Calculated properties

Within r2SCAN+rVV10, ureyite (NaCrSi2O6) is found to have a K0 of 135 GPa. When NaCrSi2O6 (C2/c) is measured, the bulk modulus is 127.5 GPa (single crystal, single-crystal X-ray P-V data to 9.28 GPa).